trigonal GaAl2As3 (No. 156) by PET-MAD-S 1.6 (machine-learned potential) => mean atomic volume 22.9 Å³ per atom
monoclinic GeSi2O6 (No. 5), +1.5% biaxial strain in the (010) plane by rigid-ion Morse (force field) => mean atomic volume 14.2 Å³ per atom
MgCdZn2S4 (P3m1), -0.5% biaxial strain in the (0001) plane by MACE-MPA-0 (machine-learned potential) => mean atomic volume 22.3 Å³ per atom
gupeiite (triiron silicide) by PBE => mean atomic volume 11.0 Å³ per atom; vs lab value: volume 11.34 Å³/atom (diffraction)